First-principles data

When tetragonal In$_{2}$Ir$_{2}$La (I4/mmm) is calculated with LDA (remark: doubtful: it includes the strain energy of another functional's geometry), the heat of formation is -0.2 eV per atom. When tetragonal InNiMg (I4mm) is calculated with PBEsol, the bulk resistivity × MFP, directional mean is 11.83 10⁻¹⁶ Ω m², the basal-plane ρλ is 10.30 10⁻¹⁶ Ω m², the c-axis resistivity–mean free path product is 16.80 10⁻¹⁶ Ω m², the VRH Poisson's ratio is 0.308, the isotropic aggregate V$_{P}$ is 4.322 km s⁻¹ and the shear sound speed (polycrystalline) is 2.275 km s⁻¹. When TiWS2Te2 (P3m1) is calculated with r2SCAN+rVV10, the heat of formation is -0.8 eV per atom. When Ru4PtAl5 (P4/mmm) (on the lattice of Co4PtAl5) is calculated with MACE-MPA-0 (machine-learned potential) (remark: without LO-TO splitting), the highest-frequency Γ mode without LO–TO splitting is 445 1/cm. We ran SCAN+rVV10 on CuS (F-43m) and found that its mean atomic volume is 17 Å³/atom. When CuS (P63/mmc) is measured, the volume is 17.01 Å³/atom (diffraction). We ran r2SCAN on D1a Ni$_{4}$W and found that its lattice parameter a is 5.684 Å, its cell parameter along the c axis is 3.515 Å, its mass density is 12.24 g cm⁻³, its mean nearest-neighbour (NN) spacing is 2.509 Å and its mean bond length at the Ni site for 12-fold coordination is 2.523 Å. In experiments on it, a = 5.73, c = 3.553 Å (tetragonal b.c., ordered, X-ray diffraction). We ran PBEsol on hexagonal TiTaCN (P-6m2) and found that its B$_{0}$ is 282 GPa. We ran HSE06 on monoclinic Na$_{2}$SrSiS$_{3}$Se (Cm) and found that its softest optical mode frequency at q = 0 (negative if unstable) is 70.82 1/cm. We ran r2SCAN on B3 beryllium sulphide (+2% axial strain in the [001] direction) and found that its mass density is 2.337 g cm⁻³, its mean nearest-neighbour (NN) spacing is 2.117 Å, its d$_{min}$(S–first shell) is 2.117 Å, its longest S bond length in the first coordination shell is 2.117 Å and its mean transverse normal strain is -0.539 %. In experiments on unstrained BeS (ZnS type, F-43m), the density is 2.36 g/cm³. When cubic SnIrZrLi (F-43m) is calculated with AM05, the electron band mass is 0.54 m_0. We ran optB88-vdW on TaNbSi2C4 (P3m1) (-3% biaxial strain in the (10-10) plane) and found that its computed energy gap is 0.0 eV. When tetragonal tantalum phosphide (I4$_{1}$md) is calculated with r2SCAN (remark: without LO-TO splitting), the highest-frequency Γ mode without LO–TO splitting is 411 1/cm. In the lab, it shows a highest zone-centre phonon of 411 cm⁻¹ (single crystal, Raman at room temperature).